First-principles data

ordered Cd0.5Zn0.5Se (space group R3m, rhombohedral), neutral Se vacancy (next to 1 Cd and 3 Zn), biaxial ε_∥ = +2% in (0001) ({111} in cubic indices), 28 atoms/cell by PBE+D3 → calculated widest gap near the Fermi level 1.345 eV, calculated gap between filled and empty levels 1.345 eV; vs experiment: undoped Cd0.5Zn0.5Se (alloy, F-43m): band gap = 2.1 eV (experimental value quoted from Adachi's 2009 compilation)